DFT results

Task: estimate the mBJ result for Cu2Ga2Te3S in No. 5.
Answer: electron effective mass 0.16 m_0

Q: What does LDA give for a Sr3Zn2Sn4(110) slab in No. 12 (8.7-Å-thick slab) (remark: doubtful)?
A: The work function φ is 2.9 eV.

Q: What does r2SCAN give for the point defect Pd_Ru in Ca2RuIr3Si4 in No. 115 (1-in-4 replacement)?
A: The lattice parameter a is 4.134 angstrom, the c-axis lattice parameter is 9.816 angstrom, the ⟨dNN⟩ (dopant site, 4-fold coordination) is 2.483 angstrom and the relative change in volume per atom is 0.080 %.

Q: What does PBEsol give for K3LaBr6 in No. 148?
A: The V/N is 40 Å³ per atom.

Q: What does PBEsol give for FeCoPd4 in P4/mmm (remark: without LO-TO splitting)?
A: The highest Γ-point phonon frequency is 262 cm-1.

In the lab, Cu2HgSnS4 (I-42m) shows an optical gap of 0.9 eV (at an unstated temperature).
Task: estimate the TASK result for Cu2HgSnS4 in I-42m.
Answer: calculated largest Eg near the Fermi energy 0.317 eV and calculated highest occupied to lowest unoccupied eigenvalue gap 0.317 eV

Q: What does SCAN+rVV10 give for Ag3VSe4 in P-43m?
A: The enthalpy of formation is -0.3 eV atom⁻¹.

Task: estimate the BEEF-vdW result for Hf3Co2Cu3 in No. 157.
Answer: average DOS within approximately ±0.4 eV of the Fermi level 0.756 states/eV per atom

Task: estimate the r2SCAN+rVV10 result for a neutral Ru vacancy in RuCo3 in P-6m2 (36-atom cell).
Answer: average DOS within approximately ±0.4 eV of the Fermi level 0.994 states/eV per atom, degree of spin polarisation around EF -37.39 % and largest atomic spin magnetic moment 1.935 μB

Q: What does r2SCAN-L give for the neutral point defect V_O in LaIrSbO6 in No. 149 (27-site supercell, all Δμ = 0 relative to the elemental phases) (remark: doubtful: it includes the strain energy of another functional's geometry)?
A: The formation enthalpy is 3.2 eV.

Q: What does SevenNet-l3i5 (machine-learned potential) give for the neutral point defect Pd_Sr in SrPd4In in No. 216 (24-site supercell, all Δμ = 0 relative to the elemental phases)?
A: The formation enthalpy is 1.7 eV.

Q: What does r2SCAN give for Ni4Cu in No. 139?
A: The longitudinal wave velocity of the polycrystalline aggregate is 5.969 km/s, the transverse elastic wave velocity in the polycrystal is 3.180 km/s and the elastic Debye temperature θD is 480.3 K.

Task: estimate the PBEsol result for Cr5Ge3C in No. 193.
Answer: lattice parameter a 7.003 angstrom and c-axis lattice parameter 4.908 angstrom

Q: What does WC give for the (110) surface of BeZnTe2 in I-42d (6.2 Å film)?
A: The calculated band gap Eg is 1.8 eV.

Q: What does HSE06+D3(BJ) give for a nanosheet of V2MoS6 in No. 12 (thickness 1 layer)?
A: The average DOS within approximately ±0.2 eV of the Fermi level is 0.219 states/eV per atom.

Q: What does r2SCAN+D3(BJ) give for Si3GeS8 in No. 121?
A: The VRH shear modulus G is 21.95 GPa, the E_Hill is 54.82 GPa and the excess enthalpy over a mechanical mixture of P42/nmc GeS2 and P42/nmc SiS2 is -0.461 meV per atom.

Task: estimate the TM result for the neutral point defect V_Nb (site 2 of 2) in Nb4GaC2 in No. 166 (28-site supercell, all Δμ = 0 relative to the elemental phases) (remark: doubtful: it includes the strain energy of another functional's geometry).
Answer: formation enthalpy 3.9 eV

Q: What does r2SCAN give for a neutral Ga-on-B antisite in Ga3BNP3 in Amm2 (48-atom cell, from the pure elements)?
A: The formation enthalpy is 0.0 eV.

Q: What does DD-r2SCANH give for Ir substituting for Cu in CuPN2 in I-42d (1 in 10)?
A: The calculated highest occupied to lowest unoccupied eigenvalue gap is 1.921 eV.

Task: estimate the PBEsol result for TaNbVO6 in No. 8.
Answer: enthalpy of formation -2.5 eV atom⁻¹

Task: estimate the MS-PBEl result for S substituting for O (site 4 of 6) in In2CrMnO6 in P1 (1 in 18).
Answer: total magnetization of the cell 21 μB and largest atomic spin magnetic moment 3.751 μB

Q: What does PBEsol give for the neutral point defect V_Ta (next to 2 As and 4 P) in Ta3MoAsP3 in No. 38 (24-site supercell, all Δμ = 0 relative to the elemental phases)?
A: The formation enthalpy is 3.7 eV.

Task: estimate the r2SCAN result for the neutral point defect V_Ni in Fe2Pd9Ni in No. 123 (48 atoms/cell).
Answer: mean radial displacement of the defect's first coordination shell (positive outward) -0.001 angstrom and largest displacement magnitude among host-lattice atoms 0.050 angstrom

Task: estimate the PBEsol+DMFT result for ZrFe4Si2 in No. 136.
Answer: long-time d-shell moment in the paramagnet (maximum over sites) 0.585 μB, maximum short-time (τ = 0) d-shell moment 1.832 μB and quasiparticle mass enhancement factor m*/mb 1.769

Task: estimate the HSE06 result for the neutral point defect V_Ni in HMnNiO3 in No. 36 (24-site supercell, all Δμ = 0 relative to the elemental phases) (remark: doubtful: it includes the strain energy of another functional's geometry).
Answer: formation enthalpy 5.1 eV

Q: What does PBEsol give for Y3IrPd2Al3 in No. 189?
A: The elastic stiffness c33 is 143.7 GPa, the elastic stiffness c44 is 46.79 GPa, the ν (Hill average) is 0.366, the longitudinal wave velocity of the polycrystalline aggregate is 4.574 km/s, the transverse elastic wave velocity in the polycrystal is 2.100 km/s and the elastic Debye temperature θD is 263.0 K.

Task: estimate the HSE06 result for Cd substituting for Sn (next to 2 Ag, 1 Au and 3 Pd) in Pd3Au2AgSn6 in C2/m (1 in 18).
Answer: average DOS within approximately ±0.4 eV of the Fermi level 0.294 states/eV per atom

Task: estimate the HSE06 result for the (010) surface of GaAlS2Se in Cm (11.2 Å film).
Answer: CBM depth below vacuum 3.8 eV

Q: What does r2SCAN give for a Zr2Ni2In(110) slab in No. 65 (11.3-Å-thick slab)?
A: The average DOS within approximately ±0.2 eV of the Fermi level is 0.770 states/eV per atom.

Task: estimate the rMS-RPBEl result for the point defect Sb_Cr in WCr4Al in No. 216 (1-in-16 replacement) (remark: doubtful: it includes the strain energy of another functional's geometry).
Answer: substitution energy 1.7 eV

Q: What does SevenNet-0+D3(BJ) (machine-learned potential) give for a cadmium(II) telluride(001) slab in No. 62 (7.7-Å-thick slab) (remark: doubtful: the cells may differ in a second way, such as a distortion that only some of them made, so their differences needn't come from the stated change)?
A: The surface formation energy is 0.3 J m⁻².

Q: What does r2SCAN give for the neutral point defect Te_S (site 4 of 4) in a sheet of W2MoS4Te2 (27 atoms/cell) (remark: doubtful)?
A: The CBM depth below vacuum is 3.4 eV.